First-principles data

We ran PBE on Sn₃SiC₄ (P-43m) and found that its average volume per atom is 15.0 Å³/atom.

When NbPt₂Se₄Te₂ (C2/m) is calculated with PBEsol, the average volume per atom is 23.0 Å³/atom.

When zinc blende mercuric telluride is calculated with PBE, the average volume per atom is 36.9 Å³/atom. Experiment gives it a volume of 33.70 Å³/atom (diffraction).

We ran PBE+D3(BJ) on HfSn₃Se₈ (P-3m1) and found that its average volume per atom is 25.3 Å³/atom.

We ran CHGNet 0.3.0 (machine-learned potential) on AuAg (P4/mmm) and found that its average volume per atom is 18.0 Å³/atom.

When Sc₃Zn₂InO₈ (Cm) (+1.5% (010) biaxial strain) is calculated with PBE, the average volume per atom is 13.1 Å³/atom.

We ran PBEsol on WMo₇Ir₅Pt₃ (Pm) (ε_[001] = +2%, uniaxial) and found that its average volume per atom is 14.8 Å³/atom.

We ran PBEsol on Ba₂CaMoO₆ (I4/m) and found that its average volume per atom is 14.5 Å³/atom. In the lab, Ba2CaMoO6 (Fm-3m) shows a volume of 14.71 Å³/atom (diffraction).

When RuNi (R-3m) (+2% (0001) biaxial strain) is calculated with LAK, the average volume per atom is 13.1 Å³/atom.

When Mg₃ZnSn₂O₈ (R-3m) is calculated with MACE-MPA-0 (machine-learned potential), the average volume per atom is 11.7 Å³/atom.

When SnGeSi₁₄ (P-4m2) is calculated with SevenNet-l3i5 (machine-learned potential), the average volume per atom is 21.4 Å³/atom.

We ran Tersoff (force field) on Si5Ge3 (P-43m) (+2.4% biaxial strain in the (111) plane) and found that its average volume per atom is 21.7 Å³/atom.

When PbSiCSn (P3m1) is calculated with vdW-DF2, the average volume per atom is 24.3 Å³/atom.

We ran PBEsol on MgHg₂ZnSe₄ (Pmm2) and found that its average volume per atom is 26.5 Å³/atom.

When Ti₃Nb₂N₅ (R-3m) (-1.6% (10-10) biaxial strain) is calculated with PET-OMAD-S (machine-learned potential), the average volume per atom is 9.6 Å³/atom.

We ran PBEsol on alpha-quartz SiO2 (P3221) and found that its average volume per atom is 12.8 Å³/atom. Experiment gives it a volume of 12.56 Å³/atom (diffraction).

We ran MACE-MPA-0 (machine-learned potential) on Lu3NiGa5 (P-62m) (-1% uniaxial strain along [0001]) and found that its average volume per atom is 18.4 Å³/atom.

We ran optB88-vdW on Ba₃RhTaO₇ (I4mm) and found that its average volume per atom is 15.2 Å³/atom.

When In2PI (P3m1) (+1.6% biaxial strain in the (0001) plane) is calculated with PBE+D3(BJ), the average volume per atom is 29.3 Å³/atom.

We ran rigid-ion Morse (force field) on Mg3ZnO4 (Pm-3m) and found that its average volume per atom is 9.4 Å³/atom.

We ran PET-OMAD-S (machine-learned potential) on NbLi (Pmma) and found that its average volume per atom is 16.9 Å³/atom.

When PdNi₂Si₃ (P4mm) is calculated with SevenNet-l3i5 (machine-learned potential), the average volume per atom is 12.4 Å³/atom.

When Zn₅SSe₄ (R3m) is calculated with PBEsol, the average volume per atom is 21.8 Å³/atom.

We ran GFN1-xTB (tight binding) on W₂SSe₃ (P-6m2) and found that its average volume per atom is 18.3 Å³/atom.

We ran MACE-MPA-0 (machine-learned potential) on Rb₂Sr₈Si₃S₅ (Fmm2) and found that its average volume per atom is 30.6 Å³/atom.

We ran PBEsol on YSc₂AlN₄ (Cm) (-1% (001) biaxial strain) and found that its average volume per atom is 11.3 Å³/atom.

We ran LDA on CuInSn₂ (P-6m2) and found that its average volume per atom is 22.6 Å³/atom.

When MgGeO₂ (P4mm) is calculated with LDA, the average volume per atom is 13.2 Å³/atom.

When ScGaN₂ (P3m1) is calculated with PBE, the average volume per atom is 13.2 Å³/atom.

When WReS₃Se (P3m1) is calculated with PBE+D3(BJ), the average volume per atom is 18.0 Å³/atom.

When WC-type niobium mononitride (+2% (0001) biaxial strain) is calculated with PBE, the average volume per atom is 11.2 Å³/atom. Experimentally, unstrained NbN (P-6m2) has a volume of 10.44 Å³/atom (diffraction).

We ran PBE on TaPbS2 (P63/mmc) (-0.8% biaxial strain in the (0001) plane) and found that its average volume per atom is 21.9 Å³/atom.